Computed values

Crystal	Symmetry	System	Method	Remark	Result	measured
moganite (SiO<sub>2</sub>)	C2/c	uniaxially strained by +3% along [100]	DD-r2SCANH	-	calculated band gap E<sub>g</sub> 10.27 eV	unstrained SiO2 (amorphous): band gap 8.9 eV (approximate)
orthorhombic CTe<sub>2</sub>	Cmce	0.5 GPa	r2SCAN+D3(BJ)	-	unit-cell parameter a 6.809 Å; unit cell dimension b 6.207 Å; lattice parameter c 9.147 Å; calculated density 4.591 g/cm³; mean nearest-neighbour distance 1.907 Å; Te-site bond distance averaged over the first neighbor shell 1.907 Å	-
tetragonal Pd<sub>3</sub>Co<sub>3</sub>Ni	I4mm	-	EAM (force field)	without LO-TO splitting	highest-frequency Γ mode without LO–TO splitting 273 cm⁻¹	-
monoclinic Mg<sub>2</sub>ZnHgSe<sub>4</sub>	Cm	uniaxially strained by +1% along [100]	DD-PBE0	-	calculated band gap E<sub>g</sub> 1.90 eV	-
L10 PtFe	-	biaxial ε<sub>∥</sub> = +1.6%, (001) plane	DFT-PBEsol	not the ground state	atomic volume 13.5 Å³ per atom	unstrained PtFe (P4/mmm): volume 13.80 Å³/atom (diffraction)
rhombohedral P<sub>13</sub>C<sub>2</sub>	R-3m	-	DFT-HSE06	-	atomic volume 17.0 Å³ per atom	-
PdAg2Zn2	R-3m	-	DFT-HSE06	doubtful: it includes the strain energy of another functional's geometry	formation enthalpy -0.28 eV atom⁻¹	-
tetragonal Ba<sub>2</sub>Hg<sub>2</sub>AsSbF<sub>2</sub>	P4mm	-	DFT-r2SCAN	-	formation enthalpy -1.89 eV atom⁻¹	-
H8As2ClF	F-43m	-	HSE06+BSE	-	E<sub>b</sub> (lowest direct exciton) 0.852 eV; E<sub>X</sub> (lowest bright state) 5.331 eV; n at 589 nm including e–h interaction 1.953	-
orthorhombic YLuSi<sub>2</sub>	Amm2	-	DFT-HSE06	-	formation enthalpy -0.89 eV atom⁻¹	-
trigonal Ga<sub>2</sub>Al<sub>4</sub>P<sub>3</sub>As<sub>3</sub>	P3m1	-	DFT-r2SCAN	-	bulk elastic modulus 82 GPa	-
cubic WRh<sub>7</sub>	Fm-3m	-	DFT-r2SCAN	-	bulk elastic modulus 296 GPa	-
monoclinic C<sub>34</sub>H<sub>28</sub>N<sub>4</sub>	C2/m	3 GPa	r2SCAN+D3(BJ)	without LO-TO splitting	highest-frequency Γ mode without LO–TO splitting 3269 cm⁻¹	-
tetragonal MgCN<sub>2</sub>	I-42d	-	DFT-PBEsol	without LO-TO splitting	highest-frequency Γ mode without LO–TO splitting 2128 cm⁻¹	-
trigonal TiRuPt<sub>2</sub>Si<sub>5</sub>	P3m1	-	PET-OMat-S (machine-learned potential)	-	elastic tensor component C<sub>44</sub> 34.72 GPa; Hill-averaged Poisson ratio 0.400; longitudinal wave velocity of the polycrystalline aggregate 5.111 km s⁻¹; transverse acoustic velocity v<sub>T</sub> in polycrystalline form 2.089 km s⁻¹; Θ<sub>D</sub> (elastic) 278.2 K	-
Mn4FeAl5	P4/mmm	-	DFT-PBEsol	-	unit-cell parameter a 2.794 Å; lattice parameter c 15.89 Å; calculated density 5.495 g/cm³; mean nearest-neighbour distance 2.519 Å	-
monoclinic NaLiInGaS<sub>4</sub>	C2	-	DFT-HSE06	doubtful: it includes the strain energy of another functional's geometry	energy relative to the ordered I-4 structure 42.35 meV/atom	-
cubic LuOH	F-43m	-	DFT-PBEsol	-	calculated lowest direct bandgap 3.911 eV	-
tetragonal Fe<sub>2</sub>P	I4/mcm	-	SCAN+rVV10	-	atomic volume 10.8 Å³ per atom	Fe2P (P-62m): volume 11.42 Å³/atom (85 K, diffraction)
tetragonal CrNi<sub>2</sub>Ga	P4/mmm	-	DFT-PBEsol	-	electronic density of states near the Fermi level (within about 0.2 eV) 0.733 states/eV per atom; ⟨v<sub>F</sub>⟩ 2.972 10⁵ m/s; spin polarisation in the vicinity of the Fermi level 20.72 %; G<sub>VRH</sub> 73.66 GPa; aggregate Young's modulus Y (VRH) 194.1 GPa; elastic tensor component C<sub>11</sub> 237.4 GPa	-
rhombohedral Pd<sub>2</sub>Co<sub>3</sub>Ni<sub>2</sub>	R3m	biaxial ε<sub>∥</sub> = -1%, (11-20) plane	DFT-PBEsol	-	atomic volume 11.7 Å³ per atom	-
LaYNi4Ga2	P-6m2	-	SevenNet-0 (machine-learned potential)	-	bulk elastic modulus 73 GPa	-
Y2LaScS6	C2/m	-	DFT-PBEsol	-	calculated band gap E<sub>g</sub> 0.65 eV	-
Sc2Ti2BiSb	Cmmm	-	DFT-r2SCAN	-	formation enthalpy -0.65 eV atom⁻¹	-
trigonal LiGeBiTe<sub>3</sub>	P3m1	-	DFT-r2SCAN	-	directional harmonic mean hole mass ⟨1/m<sub>h</sub>*⟩⁻¹ 0.337 m₀; G<sub>VRH</sub> 12.96 GPa; aggregate Young's modulus Y (VRH) 34.21 GPa; elastic tensor component C<sub>11</sub> 68.95 GPa; elastic tensor component C<sub>12</sub> 21.10 GPa	-
tetragonal SrCrO<sub>2</sub>	P4/mmm	biaxial ε<sub>∥</sub> = -1%, (100) plane	vdW-DF2	-	magnetic moment 0.00 Bohr magnetons per atom	-
monoclinic InGa<sub>4</sub>As<sub>5</sub>	Cm	-	DFT-HSE06	-	formation enthalpy -0.44 eV atom⁻¹	-
trigonal Lu<sub>2</sub>AsTe	P3m1	-	DFT-r2SCAN	-	formation enthalpy -1.56 eV atom⁻¹	-
hexagonal TiAlB<sub>4</sub>	P6/mmm	biaxial ε<sub>∥</sub> = +1.5%, (11-20) plane	DFT-r2SCAN	-	out-of-plane strain normal to (11-20) -0.247 %	-
orthorhombic CSi<sub>4</sub>	Imm2	biaxial ε<sub>∥</sub> = +4.5%, (001) plane	DFT-r2SCAN	-	longest C bond length in the first coordination shell 2.089 Å; out-of-plane strain normal to (001) -3.204 %	-
trigonal B<sub>4</sub>N<sub>2</sub>PAs	P3m1	-	DFT-r2SCAN	-	atomic volume 9.3 Å³ per atom	-
monoclinic YScTl<sub>2</sub>Se<sub>4</sub>	P2/m	-	B3LYP	-	calculated band gap E<sub>g</sub> 1.80 eV	-